DFT results

When AlCu₄Mg₃ (space group I4/mmm, tetragonal) is calculated with PBEsol, the bulk modulus K is 87 GPa.
When Ba2IrAl (space group R3m) is calculated with r2SCAN, the bulk modulus K is 20 GPa.
When BaCuZn3 (space group Pm-3m) is calculated with MACE-MPA-0 (machine-learned potential), the bulk modulus K is 39 GPa.
When Zn₂Hg₅Se₃Te₄ (space group R3m, rhombohedral) is calculated with Stillinger-Weber (force field), the bulk modulus K is 49 GPa.
When Li₇Co (space group Fm-3m, cubic) is calculated with PET-OMat-S (machine-learned potential) (remark: not the ground state), the bulk modulus K is 17 GPa.
We ran optB88-vdW on Pt₃Nb (space group Pm-3m, cubic) (in the NbIr₃ lattice) and found that its bulk modulus K is 337 GPa.
When Ta₃HfC₃Si (space group R3m, rhombohedral) is calculated with MACE-MPA-0 (machine-learned potential), the bulk modulus K is 224 GPa.
We ran Stillinger-Weber (force field) on Zn₅Cd₃S₆Te₂ (space group P3m1, trigonal) and found that its bulk modulus K is 86 GPa.
When CSe2 (space group Pa-3) is calculated with rVV10, the bulk modulus K is 10 GPa.
When Ag₆LaSi₂ (space group P4/mmm, tetragonal) is calculated with HSE06, the bulk modulus K is 89 GPa.
When AlCo₇ (space group Fm-3m, cubic) is calculated with PBEsol, the bulk modulus K is 221 GPa.
We ran SevenNet-l3i5 (machine-learned potential) on rock-salt ZnO (space group Fm-3m) and found that its bulk modulus K is 172 GPa. Measurements on ZnO (Fm-3m) find a bulk modulus of 202.5 GPa (powder, 300 K, high-pressure X-ray diffraction).